{"compound": "CdZn7Se8", "space_group": "F-43m", "system": "(110) surface, ending in Se over Zn4Se2, from the bulk band edges", "method": "hybrid DFT (HSE06)", "E_vac − E_VBM [eV]": 6.3}
{"compound": "Mg6SeS5(131) slab", "space_group": "C2/m", "system": "top layer Mg6SeS5, then Mg6SeS5, from the bulk band edges", "method": "DFT (r2SCAN)", "E_vac − E_VBM [eV]": 5.5}
{"compound": "Zn2SiO4-III(011) slab", "system": "top layer O, then Zn, O and ZnO, from the bulk band edges", "method": "DFT (r2SCAN)", "E_vac − E_VBM [eV]": 7.5}
{"compound": "BiMnSnO6", "space_group": "P42nm", "system": "(100) surface, ending in O over 2 O, BiMnSn, 2 O, O, O and 2 O, from the bulk band edges", "method": "hybrid DFT (HSE06)", "E_vac − E_VBM [eV]": 6.8}
{"compound": "Ba2(NO3)(OH)3(10-11) slab", "space_group": "P-62m", "system": "top layer a half layer of OH, then Ba, from the bulk band edges", "method": "DFT (r2SCAN)", "E_vac − E_VBM [eV]": 5.2}
{"compound": "AgMnInTe3 (silver manganese indium telluride)", "space_group": "Cm", "system": "(010) facet, top layer AgMnInTe3, then AgMnInTe3, from the bulk band edges", "method": "hybrid DFT (HSE06)", "E_vac − E_VBM [eV]": 5.5}
{"compound": "GeS", "space_group": "P4/nmm", "system": "(101) surface, ending in Ge over S, from the bulk band edges", "method": "r2SCAN+rVV10", "E_vac − E_VBM [eV]": 4.5, "experiment": "GeS (orthorhombic (GeS-type, Pnma)): ionisation energy = 5.7 eV (photoemission)"}
{"compound": "KSm(SO4)2·H2O", "space_group": "P21/c", "system": "(100) surface, ending in O (out of OH) over O (out of SO), S (out of SO), O, H (out of OH) and O, from the bulk band edges", "method": "hybrid DFT (HSE06)", "remark": "4f levels left out", "E_vac − E_VBM [eV]": 9.8}
{"compound": "wurtz-kesterite Ag2CdSnS4(010) slab", "system": "top layer AgCdS2, then SnS, from the bulk band edges", "method": "hybrid DFT (HSE06)", "E_vac − E_VBM [eV]": 6.5}
{"compound": "RbHgSbSe3(010) slab", "space_group": "P21/c", "system": "top layer a half layer of Sb, then 2 Se, from the bulk band edges", "method": "r2SCAN+rVV10", "E_vac − E_VBM [eV]": 5.6}
{"compound": "NaTb(SO4)2·H2O", "space_group": "P3121", "system": "(11-20) surface, ending in 3 O over O2H2, from the bulk band edges", "method": "DFT (r2SCAN)", "remark": "4f levels left out", "E_vac − E_VBM [eV]": 8.2}
{"compound": "Bi2Se3 (bismuth selenide)", "space_group": "P21/m", "system": "(101) facet, top layer Bi2Se3, then Bi2Se3, from the bulk band edges", "method": "hybrid DFT (HSE06)", "E_vac − E_VBM [eV]": 5.4}
{"compound": "CuInS2", "space_group": "Pna21", "system": "(110) surface, ending in CuS over S, from the bulk band edges", "method": "hybrid DFT (HSE06)", "E_vac − E_VBM [eV]": 6.1, "experiment": "CuInS2 (I-42d): ionisation energy = 5.05 eV"}
{"compound": "AgAl5Se8 (silver aluminum selenide)", "space_group": "P-42m", "system": "(100) facet, top layer a half layer of AgAl2, then 2 Se, from the bulk band edges", "method": "r2SCAN+rVV10", "E_vac − E_VBM [eV]": 6.0}
{"compound": "stannite Ag2CdSnSe4(102) slab", "system": "top layer Ag2CdSnSe4, then Ag2CdSnSe4, from the bulk band edges", "method": "hybrid DFT (HSE06)", "E_vac − E_VBM [eV]": 6.0}
{"compound": "CrPSe3(001) slab", "space_group": "P21/m", "system": "top layer PSe, then 2 Se, from the bulk band edges", "method": "r2SCAN+rVV10", "E_vac − E_VBM [eV]": 5.0}